First-principles data

compound & space group & system & theory & remark & result & measured \\
\hline
ZrSeTe & P3m1 & sheet, 3 layers & PBE & doubtful & work function φ 4.94 eV & - \\
orthorhombic germanium monosulfide & No. 62 & - & LDA & - & theoretical smallest direct gap 0.955 eV & smallest direct gap 1.59 eV (single crystal, 295 K, photoreflectance) \\
rhombohedral BiSbSe3 & No. 160 & 2D sheet, 3 monolayers & HSE06 & - & theoretical band gap Eg 0.54 eV & - \\
galena (PbS) & Fm-3m & (001) surface, 5.9 Å film & LAK & doubtful: it includes the strain energy of another functional's geometry & surface energy per unit area 0.14 J m-2 & - \\
monoclinic BiSb3Se4Te2 & No. 6 & 2D sheet, 2 monolayers & HSE06@PBE & doubtful & EA 4.56 eV & - \\
CoCu & P63/mmc & (10-10) surface, 8.5 Å film & PBEsol & - & work function φ 4.90 eV & - \\
MnP-type SnPd & - & (1 0 0)-oriented surface, 6.2-Å-thick slab & PBE & - & surface energy per unit area 1.02 J m-2 & - \\
MnP-type platinum silicide & - & (0 1 0)-oriented surface, 9.0-Å-thick slab & PBE & doubtful & total density of states (TDOS) at EF 0.340 states/eV per atom & - \\
tetragonal ordered Na0.5K0.5H & No. 123 & - & PBEsol & - & bulk modulus 19 GPa & - \\
cubic RbBH4 & F-43m & (001) surface, 17.4 Å film & PBE & - & theoretical smallest direct gap 5.640 eV & - \\
ZnCaMg4Cl12 & - & 2D sheet & revTPSS & - & EA 2.97 eV & - \\
trigonal Cd2MgCl6 & No. 162 & 2D sheet, 2 monolayers & PBE+D3(BJ) & - & EA 3.99 eV & - \\
Sc2AlN3 & P-3m1 & (10-10) surface, 10.8 Å film & PBE & - & ionisation energy 3.95 eV & - \\
orthorhombic Mo2WSi6 & No. 21 & neutral point defect V_W, 36-atom supercell & r2SCAN & - & average outward relaxation of the first-neighbor shell around the defect -0.074 Å; maximum host-atom displacement 0.121 Å & - \\
monoclinic NbHf5N6 & No. 12 & - & LDA & - & density of electronic states g(E) within roughly 0.4 eV on either side of the Fermi level 0.315 states/eV per atom & - \\
trigonal ordered Sc0.5Ga0.5N & No. 156 & (11-20)-oriented surface, 6.8-Å-thick slab & PBE & - & ionisation energy 4.45 eV & - \\